First-principles data

Task: estimate the r2SCAN+U result for BaCu14O8 in Pban.
Answer: bulk modulus 69 GPa

Q: What does r²SCAN give for TiMnNa2S4 in #10?
A: The bulk modulus is 57 GPa.

Experiment gives HfTiO4 (columbite-type (alpha-PbO2), disordered cations, Pbcn) a bulk modulus of 147 GPa (ceramic, 300 K, high-pressure x-ray diffraction).
Q: What does r²SCAN give for HfTiO4 in I41/amd?
A: The bulk modulus is 212 GPa.

Task: estimate the r²SCAN result for In2NiLi2O5 in #15.
Answer: bulk modulus 133 GPa

Task: estimate the r²SCAN result for Ga2Ca2LiN2F in #139.
Answer: bulk modulus 77 GPa

Task: estimate the r2SCAN+rVV10 result for Zn4KAs2P in #166.
Answer: bulk modulus 53 GPa

Q: What does r2SCAN+rVV10 give for (BF3)(PF3) in P1?
A: The bulk modulus is 9 GPa.

Q: What does r2SCAN+D4 give for AlBr in Cmcm?
A: The bulk modulus is 15 GPa.

Q: What does GGA-PBEsol give for La2Si2As2P3H in #4?
A: The bulk modulus is 64 GPa.

Task: estimate the r2SCAN+rVV10 result for SnIn2CdP4 in #111.
Answer: bulk modulus 69 GPa

Task: estimate the r²SCAN result for TlSe-type InTlSe2.
Answer: bulk modulus 28 GPa

Q: What does r2SCAN+rVV10 give for SnPtS in #29?
A: The bulk modulus is 132 GPa.

Measurements on ThS2 (Pnma) find a bulk modulus of 195 GPa.
Q: What does r2SCAN+D4 give for ThS2 in #194?
A: The bulk modulus is 31 GPa.

Q: What does r²SCAN give for Mg3AlHfTi3N8 in R-3m?
A: The bulk modulus is 231 GPa.

Task: estimate the r²SCAN result for Mn2CoB2 in Cmmm.
Answer: bulk modulus 220 GPa

Q: What does r2SCAN+rVV10 give for SnZnGe4As2 in #115?
A: The bulk modulus is 67 GPa.

Q: What does r2SCAN+D4 give for Al2C in R-3m?
A: The bulk modulus is 132 GPa.

Task: estimate the r2SCAN+rVV10 result for KCs3Se4 in #71.
Answer: bulk modulus 16 GPa

Task: estimate the r²SCAN result for Sc8Zn3B12 in Imm2.
Answer: bulk modulus 142 GPa

Q: What does r2SCAN+rVV10 give for Ti2Tl6O6S in #12?
A: The bulk modulus is 20 GPa.

Task: estimate the r2SCAN+rVV10 result for NaP4N7 in #15.
Answer: bulk modulus 122 GPa

Q: What does r²SCAN give for Ti2LiN3 in #63?
A: The bulk modulus is 143 GPa.

Q: What does r²SCAN give for NiCo7Fe8 in #221?
A: The bulk modulus is 198 GPa.

Q: What does r²SCAN give for CuGaTeSe in Pmm2?
A: The bulk modulus is 61 GPa.

Q: What does r2SCAN+rVV10 give for SnHgCu2Te2Se2 in #5?
A: The bulk modulus is 57 GPa.

Task: estimate the r²SCAN result for Ga2InCa2Si3O12F in #11.
Answer: bulk modulus 119 GPa

Q: What does r²SCAN give for Pd2Ba3S in #65?
A: The bulk modulus is 35 GPa.

Q: What does r2SCAN+rVV10 give for Hg3Tl2S4 in #15?
A: The bulk modulus is 28 GPa.

Task: estimate the r²SCAN result for RbScO2 in P63/mmc.
Answer: bulk modulus 106 GPa

Task: estimate the r²SCAN result for NiMoB in #62.
Answer: bulk modulus 310 GPa

Q: What does r2SCAN+U give for VAcO4 in #14?
A: The bulk modulus is 98 GPa.

Task: estimate the r²SCAN result for AlFe2Si3 in #14.
Answer: bulk modulus 156 GPa